Computed values

[HSE06 hybrid DFT] Ruddlesden-Popper strontium orthotitanate: computed largest spacing between adjacent energy levels near the Fermi level = 3.566 eV, computed gap between the highest occupied and lowest unoccupied levels = 3.566 eV; vs lab value: band gap 3.25 eV (powder, photoelectrochemical photocurrent spectrum)
[HSE06 hybrid DFT] lithium niobate-type zinc metagermanate, Te-for-Zn substitution (Te_Zn), 1 out of 8: computed largest spacing between adjacent energy levels near the Fermi level = 2.120 eV, computed gap between the highest occupied and lowest unoccupied levels = 2.120 eV
[MS1] ZnAl2Te4 in P-42m, Ga substituting for Zn, 1 in 4: computed largest spacing between adjacent energy levels near the Fermi level = 1.042 eV, computed gap between the highest occupied and lowest unoccupied levels = 0.000 eV
[r2SCAN meta-GGA] CoK2S2 in Ibam (remark: not the ground state): computed largest spacing between adjacent energy levels near the Fermi level = 0.688 eV, computed gap between the highest occupied and lowest unoccupied levels = 0.688 eV
[HSE06+D3(BJ)] WCl3Br in C2/m, Te-for-Br substitution (Te_Br), 1 out of 6: computed largest spacing between adjacent energy levels near the Fermi level = 0.891 eV, computed gap between the highest occupied and lowest unoccupied levels = 0.891 eV, largest atomic spin magnetic moment = 0.658 μB
[HSE06 hybrid DFT] BSe (boron monoselenide), neutral missing Se atom (v_Se) in a sheet, calculated in a cell of 36 atoms: computed largest spacing between adjacent energy levels near the Fermi level = 1.044 eV, computed gap between the highest occupied and lowest unoccupied levels = 0.975 eV
[DD-r2SCANH] Zr3GeO8 in I-42m, Re-for-Ge substitution (Re_Ge), 1 out of 4 (remark: doubtful): computed largest spacing between adjacent energy levels near the Fermi level = 2.394 eV
[r2SCAN+D4] Al5Ga2PAs6 in Cm, neutral P-on-Ga antisite (P_Ga) (next to 3 As and 1 P), calculated in a cell of 28 atoms: computed largest spacing between adjacent energy levels near the Fermi level = 0.506 eV, computed gap between the highest occupied and lowest unoccupied levels = 0.190 eV
[DD-PBE0] NiC4N6 (nickel(II) dicyanamide) in P42/mnm: computed largest spacing between adjacent energy levels near the Fermi level = 5.618 eV, computed gap between the highest occupied and lowest unoccupied levels = 5.618 eV, largest atomic spin magnetic moment = 1.733 μB; vs lab value: NiC4N6 (Pnnm): ordered moment 2.21 μB (for Ni, neutron powder diffraction)
[r2SCAN0] SiS2 (silicon disulfide) in P21/c, Bi-for-Si substitution (Bi_Si), 1 out of 12: computed largest spacing between adjacent energy levels near the Fermi level = 2.350 eV, computed gap between the highest occupied and lowest unoccupied levels = 1.943 eV, net spin magnetisation per cell = 1 μB, largest atomic spin magnetic moment = 0.246 μB
[HSE06 hybrid DFT] hexagonal delafossite CuScO2, Re-for-Sc substitution (Re_Sc), doped with 12.5% rhenium (remark: doubtful): computed largest spacing between adjacent energy levels near the Fermi level = 1.460 eV; vs lab value: undoped CuScO2 (phase not stated): optical gap 3.3 eV
[SCAN+rVV10] Rb2P3 in Fmmm, neutral F interstitial (F_i), calculated in a cell of 30 atoms: computed largest spacing between adjacent energy levels near the Fermi level = 1.116 eV, computed gap between the highest occupied and lowest unoccupied levels = 0.000 eV
[DD-r2SCANH] TiHfN2O in I4mm: computed largest spacing between adjacent energy levels near the Fermi level = 2.336 eV, computed gap between the highest occupied and lowest unoccupied levels = 2.336 eV
[HSE06 hybrid DFT] chalcopyrite copper aluminium diselenide in I-42d, C-for-Se substitution (C_Se), doped with 12.5% carbon: computed largest spacing between adjacent energy levels near the Fermi level = 1.754 eV, computed gap between the highest occupied and lowest unoccupied levels = 0.264 eV, net spin magnetisation per cell = 0.000 μB, largest atomic spin magnetic moment = 0.000 μB; vs lab value: undoped CuAlSe2 (I-42d): band gap 2.67 eV (direct)
[HSE06 hybrid DFT] kesterite CZGS, Ag-for-Ge substitution (Ag_Ge), 1 out of 5: computed largest spacing between adjacent energy levels near the Fermi level = 1.535 eV, computed gap between the highest occupied and lowest unoccupied levels = 0.000 eV; vs lab value: undoped Cu2ZnGeS4 (I-4): band gap 2.07 eV (300 K, optical transmission)
[r2SCAN meta-GGA] A-type Y2O3 in P-3m1, Na substituting for Y, 1 in 18: computed largest spacing between adjacent energy levels near the Fermi level = 4.719 eV, computed gap between the highest occupied and lowest unoccupied levels = 0.000 eV; vs lab value: undoped Y2O3 (Ia-3): band gap 5.6 eV (approximate)
[HSEsol] CdAg3KC6N6 in P312, neutral missing Ag atom (v_Ag), calculated in a cell of 34 atoms: computed largest spacing between adjacent energy levels near the Fermi level = 2.428 eV, computed gap between the highest occupied and lowest unoccupied levels = 0.735 eV, net spin magnetisation per cell = 1 μB, largest atomic spin magnetic moment = 0.210 μB
[HSE06 hybrid DFT] stannite Cu2ZnGeSe4 in I-42m, Cd substituting for Zn, 1 in 4: computed largest spacing between adjacent energy levels near the Fermi level = 0.887 eV, computed gap between the highest occupied and lowest unoccupied levels = 0.887 eV; vs lab value: undoped Cu2ZnGeSe4 (phase not stated): band gap 1.6 eV (direct)
[r2SCANh] Ba2Se3 in Cmc21, Ca substituting for Ba, 1 in 12: computed largest spacing between adjacent energy levels near the Fermi level = 2.180 eV, computed gap between the highest occupied and lowest unoccupied levels = 2.180 eV
[DFT-LDA] Pd6K6Rb6SiC11 in P31m: computed largest spacing between adjacent energy levels near the Fermi level = 1.071 eV, computed gap between the highest occupied and lowest unoccupied levels = 1.071 eV
[HISS] Ag6SiSO8 in I41/amd, Na substituting for Ag (5-fold site), 1 in 12 (remark: doubtful): computed largest spacing between adjacent energy levels near the Fermi level = 2.015 eV
[HSE06 hybrid DFT] Al2InB3N6 in Cm, neutral missing Al atom (v_Al) (4-fold site), calculated in a cell of 36 atoms (remark: doubtful: the moment doesn't fit the electron count, so bands are partly filled on this k-mesh): computed largest spacing between adjacent energy levels near the Fermi level = 1.438 eV, computed gap between the highest occupied and lowest unoccupied levels = 0.000 eV, net spin magnetisation per cell = 2 μB, largest atomic spin magnetic moment = 0.543 μB
[HSE06 hybrid DFT] NbZrO4F in P2221: computed largest spacing between adjacent energy levels near the Fermi level = 4.708 eV, computed gap between the highest occupied and lowest unoccupied levels = 4.708 eV
[DD-r2SCANH] tetragonal LaVO4 in I41/amd: computed largest spacing between adjacent energy levels near the Fermi level = 5.448 eV, computed gap between the highest occupied and lowest unoccupied levels = 5.448 eV; vs lab value: LaVO4 (monoclinic monazite, P21/c): band gap 3.5 eV (powder)
[HSE06 hybrid DFT] Cu2LuLaO2Se2 in P4mm, As-for-Se substitution (As_Se) (site 2 of 2), 1 out of 8: computed largest spacing between adjacent energy levels near the Fermi level = 1.720 eV, computed gap between the highest occupied and lowest unoccupied levels = 0.000 eV
[HSE06 hybrid DFT] Al3InP4 in R3m: computed largest spacing between adjacent energy levels near the Fermi level = 1.868 eV, computed gap between the highest occupied and lowest unoccupied levels = 1.868 eV
[r2SCAN+D3(BJ)] SbAsTe3 in Pnma, P-for-As substitution (P_As), 1 out of 8: computed largest spacing between adjacent energy levels near the Fermi level = 0.572 eV, computed gap between the highest occupied and lowest unoccupied levels = 0.572 eV
[HSE06 hybrid DFT] Ga2InAs3 in P31m, S-for-As substitution (S_As) (next to 4 Ga), 1 out of 18: computed largest spacing between adjacent energy levels near the Fermi level = 0.436 eV, computed gap between the highest occupied and lowest unoccupied levels = 0.000 eV
[r2SCANh] olivine cobalt(III) phosphate (remark: not the ground state): computed largest spacing between adjacent energy levels near the Fermi level = 2.037 eV, computed gap between the highest occupied and lowest unoccupied levels = 2.037 eV, largest atomic spin magnetic moment = 3.181 μB; vs lab value: ordered moment 3.1 μB (for Co, neutron powder diffraction)
[B1WC] MgZn6Se7 in R3m, neutral Se vacancy (site 6 of 7), 42-atom cell: computed largest spacing between adjacent energy levels near the Fermi level = 2.256 eV, computed gap between the highest occupied and lowest unoccupied levels = 2.256 eV
[DFT (PBEsol)] MgTiF6 (magnesium hexafluorotitanate) in R-3, Sb-for-Ti substitution (Sb_Ti), 1 out of 4: computed largest spacing between adjacent energy levels near the Fermi level = 3.184 eV, computed gap between the highest occupied and lowest unoccupied levels = 0.312 eV
[r2SCAN meta-GGA] SnZnCuAgSe4 in I-4: computed largest spacing between adjacent energy levels near the Fermi level = 0.408 eV, computed gap between the highest occupied and lowest unoccupied levels = 0.110 eV; vs lab value: SnZnCuAgSe4 (alloy, I-4): band gap 1.12 eV (film)